{"compound": "Ga2AlN3", "space_group": "P3m1", "system": "+1.5% uniaxial strain along [0001]", "method": "HLE17", "theoretical smallest valence-to-conduction band gap at the same k-point [eV]": 2.708, "observed": "Ga2AlN3 (alloy, P63mc): band gap 4.09 eV (film, photoluminescence peak)"}